DFT results

Sn$_3$SeS$_5$, two-dimensional crystal
functional: HSE06@PBE
remark: doubtful
ionization potential: 7.03 eV

Cd2AsBr(11-20) surface (space group P3m1, no. 156), 9.0 Å thick layer
functional: DFT-PBEsol
ionization potential: 5.17 eV

ordered PbS$_{0.5}$Se$_{0.5}$ (space group R$\bar{3}$m, rhombohedral), (10$\bar{1}$0) face, 4.9-Å-thick slab
functional: DFT-PBEsol
ionization potential: 4.75 eV

MoCrO5S (space group Pm), sheet, 1 layer
functional: DFT-PBE
remark: doubtful
ionization potential: 7.87 eV

tetragonal silver gallium disulfide, (110) face, 6.1-Å-thick slab
functional: SCAN
ionization potential: 6.19 eV

In6Te2SSe3, sheet
functional: HSE06@PBE
remark: doubtful
ionization potential: 6.10 eV

HfZrSe$_2$S$_2$, two-dimensional crystal
functional: DFT-HSE06
ionization potential: 6.24 eV

Cd2ZnTe3 (space group Imm2), (100) surface, 4.5 Å film
functional: HSE06@PBE
ionization potential: 5.85 eV

BiSbTe$_3$ (space group R3m, rhombohedral), two-dimensional crystal, layer count 3
functional: vdW-DF-cx
remark: doubtful
ionization potential: 4.81 eV

InTe (space group I4/mcm), (101) surface, 10.8 Å film
functional: HSEsol
ionization potential: 4.35 eV

In$_2$NSb (space group R3m, rhombohedral), (11$\bar{2}$0) face, 3.9-Å-thick slab
functional: DFT-PBEsol
ionization potential: 4.97 eV

bismuth orthoarsenate (space group I4$_1$/a, tetragonal), (001) face, 11.6-Å-thick slab
functional: LAK
ionization potential: 7.62 eV

B8 magnesium telluride, (10$\bar{1}$0) face, 10.9-Å-thick slab
functional: DFT (LDA)
ionization potential: 6.06 eV

double perovskite barium yttrium niobate, (110) face, 11.9-Å-thick slab
functional: DFT-PBEsol
ionization potential: 5.26 eV

PbSnSe$_2$ (space group R$\bar{3}$m, rhombohedral), (11$\bar{2}$0) face, 8.5-Å-thick slab
functional: HSE06@PBE
ionization potential: 4.79 eV

aluminium antimonide (space group F$\bar{4}$3m, cubic), (110) face, 8.7-Å-thick slab
functional: TPSS
ionization potential: 4.91 eV
experiment: ionisation energy = 5.22 eV (single crystal, (110) face, 2e+17 carriers per cm³, 300 K, p-type, photoemission threshold)

PbSO3 (space group P21/m), (010) surface, 5.4 Å film
functional: DFT-PBE
ionization potential: 6.27 eV

ordered Sb$_2$Se$_{0.5}$Te$_{2.5}$, two-dimensional crystal
functional: DFT-PBE
ionization potential: 4.96 eV

BiSbSe$_3$, two-dimensional crystal
functional: WC
ionization potential: 5.68 eV

CdZn$_2$Se$_3$ (space group P6$_3$mc, hexagonal), (10$\bar{1}$0) face, 10.6-Å-thick slab
functional: DFT-PBEsol
ionization potential: 5.56 eV

ε-InSe (space group P-6m2), sheet, 3 layers
functional: PBE+D3(BJ)
ionization potential: 5.48 eV

4H-stannic sulfide (space group P6$_3$mc, hexagonal), two-dimensional crystal, 1 ML
functional: PBE+D3(BJ)
ionization potential: 6.74 eV
experiment: SnS2 (P-3m1): ionisation energy = 6.44 eV (single crystal, 300 K, slight surface contamination, possible band bending, XPS)

beta-GaS (space group P63/mmc), sheet, 4 layers
functional: PBE+D3(BJ)
ionization potential: 5.75 eV
experiment: GaS (P63/mmc): ionisation energy = 6.5 eV

LiBiSeTe (space group Pmn2$_1$, orthorhombic), (100) face, 6.7-Å-thick slab
functional: DFT (LDA)
ionization potential: 5.10 eV

MgCdSSe (space group P3m1, trigonal), (11$\bar{2}$0) face, 8.3-Å-thick slab
functional: BLYP
ionization potential: 6.04 eV

ordered Sn$_{0.5}$Ge$_{0.5}$Te (space group Cm, monoclinic), (010) face, 8.6-Å-thick slab
functional: DFT-HSE06
ionization potential: 4.69 eV

orthorhombic CsPbBr3 (space group Pnma), (010) surface, 9.1 Å film
functional: optB86b-vdW
ionization potential: 6.01 eV
experiment: CsPbBr3 (orthorhombic perovskite, Pnma): ionisation energy = 6.53 eV (film, UPS with fitted band onset)

B4N3P (space group Cm), (010) surface, 4.1 Å film
functional: DFT-r2SCAN
ionization potential: 6.04 eV

TiSiC$_2$ (space group P3m1, trigonal), (11$\bar{2}$0) face, 9.7-Å-thick slab
functional: RPBE
ionization potential: 4.10 eV

Na$_2$Li$_2$TeSe (space group R3m, rhombohedral), (11$\bar{2}$0) face, 11.8-Å-thick slab
functional: HSE06@PBE
ionization potential: 5.10 eV

TiCoBi (space group F$\bar{4}$3m, cubic), (110) face, 8.4-Å-thick slab
functional: DFT-PBEsol
ionization potential: 4.26 eV

HAlS2, sheet
functional: DFT-PBEsol
ionization potential: 5.38 eV